Al2GaSb3 [No. 156], ε_biax = +2.4% in the (10-10) plane, all other strains zero by WC -> calculated smallest direct gap 0.176 eV
bcc Co by LDA -> density of states within about 0.2 eV of the Fermi level 1.563 states/eV per atom, mean Fermi velocity 2.919 10⁵ m/s, spin polarisation near the Fermi level -79.23 %, largest spin moment on one atom 1.603 μB; vs lab value: Co (Im-3m): ordered moment = 1.7 μB (film, for Co)
Hg4S3Se [No. 156], cell parameters taken from Cd4S3Se by SevenNet-l3i5 (machine-learned potential) -> bulk modulus 54 GPa
InSc3N4 [No. 12] by MACE-MPA-0 (machine-learned potential) -> shear modulus (Hill average) 130.4 GPa, Young's modulus (Hill average) 316.4 GPa, Poisson's ratio (Hill average) 0.214, longitudinal speed of sound in a polycrystal 8.144 km/s, transverse speed of sound in a polycrystal 4.915 km/s, elastic Debye temperature 711.4 K